At the r²SCAN+rVV10 level, Sb4 Sc1 Ti3 (P3̄m1, trigonal) shows a volume per atom of 22.7 Å3/atom. According to r²SCAN+rVV10, Au2 Hf2 O5 (P2₁/c, monoclinic) has a volume per atom of 12.5 Å3/atom. According to PBEsol, Sb4 Sr1 V3 (Fmmm, orthorhombic) has a volume per atom of 20.9 Å3/atom. According to r²SCAN+rVV10, Hg1 Mo1 Se6 Th1 (P1, triclinic) has a volume per atom of 27.4 Å3/atom. According to r²SCAN+rVV10, Y2MnBBi (Cmm2) has a volume per atom of 21.6 Å3/atom. At the r²SCAN+rVV10 level, CuCdSi3As5 (Fdd2) shows a volume per atom of 21.7 Å3/atom. At the r²SCAN level, Ag1 Y1 (Cmcm, orthorhombic) shows a volume per atom of 24.6 Å3/atom. As measured, Ag1 Y1 (Pm-3m) has a volume of 23.52 Å³/atom (diffraction). At the r²SCAN level, Ag1 Ca1 Cl4 Cu1 (P4₂/mnm, tetragonal) shows a volume per atom of 23.9 Å3/atom.